DFT results

MnFe2Ru [I4/mmm]
functional: r2SCAN meta-GGA
cell volume per atom: 12.8 Å³/atom

PtRh2Mn3 [No. 164]
functional: r2SCAN meta-GGA
cell volume per atom: 14.3 Å³/atom

NpIr2B2C [I4/mmm]
functional: r2SCAN meta-GGA
cell volume per atom: 12.6 Å³/atom

IrTaSi [No. 11]
functional: r2SCAN meta-GGA
cell volume per atom: 14.7 Å³/atom
measured: IrTaSi (Pnma): volume 14.64 Å³/atom (diffraction)